Calculated properties

PET-OMAD-S (machine-learned potential) gives Y₂Ga₂AlN₅ in #119 (remark: without LO-TO splitting) an ω_max(Γ) of 672 cm-1. DFT-PBE gives vacancy-ordered double perovskite Cs₂SnI₆ (+2% uniaxial strain along [001]) (remark: without LO-TO splitting) an ω_max(Γ) of 152 cm-1. optB88-vdW gives CsRbClI in #99 (remark: without LO-TO splitting) an ω_max(Γ) of 98 cm-1. PET-MAD-S 1.6+D3(BJ) (machine-learned potential) gives BiTeCl in #186 (+2% biaxial strain in the (0001) plane) (remark: without LO-TO splitting) an ω_max(Γ) of 187 cm-1. DFT-PBE predicts that Ti₃AlSi in #221 (remark: without LO-TO splitting) has an ω_max(Γ) of 602 cm-1. PET-OMAD-S (machine-learned potential) predicts that V₂Se₅ in #139 (remark: without LO-TO splitting) has an ω_max(Γ) of 315 cm-1. PET-OMAD-S (machine-learned potential) predicts that ScTaInC in #186 (remark: without LO-TO splitting) has an ω_max(Γ) of 605 cm-1. DFT-PBEsol gives AlTaO4 in Cmmm (remark: without LO-TO splitting) an ω_max(Γ) of 841 cm-1. optB88-vdW gives gray selenium (Se) (-1.2% biaxial strain in the (0001) plane) (remark: without LO-TO splitting) an ω_max(Γ) of 196 cm-1. Experimentally, unstrained Se (trigonal, P3121) has a highest zone-centre phonon of 233 cm⁻¹ (vibrational spectroscopy). PET-OMat-S (machine-learned potential) gives ZrWTe₈ in #89 (remark: without LO-TO splitting) an ω_max(Γ) of 200 cm-1. PET-OMat-S (machine-learned potential) predicts that Ca₂TiMnO₆ in #123 (remark: not the ground state; without LO-TO splitting) has an ω_max(Γ) of 723 cm-1. GFN1-xTB (tight binding) predicts that a nanosheet of MoS₂ (+0.8% biaxial strain in its plane) (remark: without LO-TO splitting) has an ω_max(Γ) of 405 cm-1. MEAM (force field) predicts that MgAl in R-3m (-1% uniaxial strain along [1-100]) (remark: without LO-TO splitting) has an ω_max(Γ) of 293 cm-1. SevenNet-l3i5 (machine-learned potential) gives hcp Li in #194 (+3.6% biaxial strain in the (11-20) plane, other dimensions held) (remark: without LO-TO splitting) an ω_max(Γ) of 228 cm-1. DFT (LDA) predicts that CSi₃ in #156 (remark: without LO-TO splitting) has an ω_max(Γ) of 717 cm-1. DFT-PBEsol predicts that ordered Hg₀.₅Zn₀.₅Se in #160 (-2% biaxial strain in the (0001) plane) (remark: without LO-TO splitting) has an ω_max(Γ) of 214 cm-1. PET-OMat-S (machine-learned potential) gives Ti₂NBr in #187 (-2% biaxial strain in the (0001) plane) (remark: without LO-TO splitting) an ω_max(Γ) of 463 cm-1. PBE+D3(BJ) predicts that ordered AlSe₀.₇₅S₀.₂₅ in #156 (remark: without LO-TO splitting) has an ω_max(Γ) of 471 cm-1. PET-MAD-S 1.6 (machine-learned potential) gives δ-WN (at 4 GPa) (remark: without LO-TO splitting) an ω_max(Γ) of 454 cm-1. PET-OMAD-S (machine-learned potential) predicts that B₂Al₅As₅Sb₂ in #160 (remark: without LO-TO splitting) has an ω_max(Γ) of 597 cm-1. DFT (LDA) predicts that rock-salt LiI (remark: without LO-TO splitting) has an ω_max(Γ) of 171 cm-1. As measured, LiI (Fm-3m) has a highest zone-centre phonon of 144 cm⁻¹ (film, far-infrared transmission). PET-OMat-S (machine-learned potential) predicts that PdAuZn₂Ge₂ in #160 (remark: without LO-TO splitting) has an ω_max(Γ) of 182 cm-1. DFT-PBEsol predicts that NaLiLu₂O₄ in #119 (remark: without LO-TO splitting) has an ω_max(Γ) of 468 cm-1. PET-MAD-S 1.6 (machine-learned potential) gives TaVCN in Cm (remark: without LO-TO splitting) an ω_max(Γ) of 654 cm-1.